Calculated properties

compound & space group & case & theory & remark & result & experimental value \\
\hline
Ta-Mo compound Ta$_{3}$Mo & Imma, #74 & (001) slab, 9.2 Å thick film & DFT (PBEsol) & doubtful & density of states within about 0.2 eV of the Fermi energy 1.110 states/eV per atom & - \\
Rh-Ga compound RhGa$_{3}$ & P4$_{2}$/mnm, #136 & - & r2SCAN meta-GGA & - & lattice parameter along the a axis 6.481 Å; unit-cell parameter c 6.583 Å; ρ$_{calc}$ 7.496 g/cm³; mean nearest-neighbour distance 2.438 Å; shortest interatomic distance 2.436 Å & a = 6.481, c = 6.527 Å (powder XRD) \\